PBE gives In₂S₂SnTe₂ (space group I4̄m2, no. 119) a volume of 28 Å³/atom. LAK predicts that PbCaZr2O6 (space group P4/mmm) has a volume of 14 Å³/atom. rev-vdW-DF2 predicts that Sn3C2Ge (space group Imm2) has a volume of 20 Å³/atom. PET-MAD-S 1.6 (machine-learned potential) predicts that Ge₂N₄Sn (space group Imma, no. 74) has a volume of 11 Å³/atom. In experiments on TeO2 (P41212), the volume is 14.66 Å³/atom (diffraction). PBEsol gives paratellurite (tellurium(IV) oxide) a volume of 14 Å³/atom. SevenNet-0 (machine-learned potential) predicts that Ge₂HfO₈Si (space group Pmmm, no. 47) has a volume of 10 Å³/atom. PBE gives NbO₅Ta (space group P2/m, no. 10) (+1.5% equibiaxial strain in (001)) a volume of 18 Å³/atom. SevenNet-0 (machine-learned potential) gives Bi₄SeTe (space group P3̄m1, no. 164) a volume of 35 Å³/atom. PBE gives Ho₅NiPb₃ (space group P6₃/mcm, no. 193) a volume of 27 Å³/atom. rigid-ion Morse (force field) gives zinc metagermanate (ZnGeO₃) (space group Cm, no. 8) a volume of 11 Å³/atom. PBEsol predicts that HfNb₂Si₄Ti (space group Pm, no. 6) (-0.75% equibiaxial strain in (100)) has a volume of 15 Å³/atom. PBEsol predicts that C₂SiTa₂V (space group I4mm, no. 107) has a volume of 13 Å³/atom.